r2SCAN+rVV10 predicts that O7 Sn2 Te1 in C222₁ has an energy of formation of -1.54 eV per atom.
DFT (r2SCAN) predicts that Ba1 Eu1 O2 in R3̄m (remark: the magnetic order is undecided) has a largest atomic moment of 6.56 μB, a magnetisation of 0.00 T, a size of the spin polarisation at Fermi level of 0.0 % and a lead of parallel spins over the best other order of -1 meV per magnetic atom.
DFT-PBE predicts that dinickel phosphide in Fm3̄m has an energy of formation of -0.51 eV per atom. Measurements on Ni2P (hexagonal, P-62m) find a formation enthalpy of -184.9 kJ/mol (298 K).
HSE (33% exact exchange) defect energies in mass action gives sodium-doped SnS with a dopant concentration of 10^18.35 cm⁻³, annealed at 250 °C after growth at 250 °C, an anion share of 1 and a hydrogen partial pressure of 10^−2 bar (remark: hydrogen from H2 or its compound with the anion, whichever gives it the lower chemical potential; an upper limit) a log10 of the compensating charge per cm³ of 12.
DFT (r2SCAN) predicts that SiO2: α-quartz with 2 O removed, structure a9a4ad has an energy from the start of -0.19 eV.
r2SCAN gives ZnO with 10^15.4 lithium dopant atoms per cubic centimetre, synthesized at 1000 °C with the anion share set to 0.94 a Fermi level at 300 K of 0.275 eV, a log10 of the solubility per cm³ of 20.88 and a supersaturation of -1.94 eV.
PBEsol gives GaN: GaN with 1 F, 1 Mg and 2 H added, and 1 Ga and 1 N removed, in charge state +1, structure 6881f3 an energy from the start of 0.12 eV.
DFT (r2SCAN) gives perovskite-type NdRh₃B a volume of 15.1 Å³ per atom. When it is measured, the volume is 14.92 Å³/atom (diffraction).
r2SCAN+D4 predicts that GeS in P63mc has a net moment of 0.00 μB per atom.
DFT (r2SCAN) predicts that Ba1 Ca1 O2 in R3̄m has an energy of formation of -2.89 eV per atom.
hybrid DFT (HSE06) predicts that Ge2 N3 Na1 in Cc has a computed band gap of 3.03 eV.
DFT (r2SCAN) gives cubic double perovskite Ba₂BiSbO₆ a density of 7.36 g/cm³, an energy above competing phases of 7 meV/atom and a cohesive energy of 4.80 eV/atom.
DFT-PBEsol predicts that the Au contact to GaP(110) with 2 monolayers of interfacial ZnS has a log10 of the density of mid-gap states of 13.34 per eV and cm², a work of separation of 1.26 J/m² and a pinning slope S of 0.23.
DFT (r2SCAN) predicts that the (10-10) surface of TcPt3B in P3m1 has a surface energy of 1.35 J/m².
DFT (r2SCAN) gives HP1-silicon disulfide an electronic permittivity by r2SCAN of 4.05.
DFT (r2SCAN) predicts that Si: silicon with 2 O added, structure 494a51 has an energy from the start of -0.76 eV.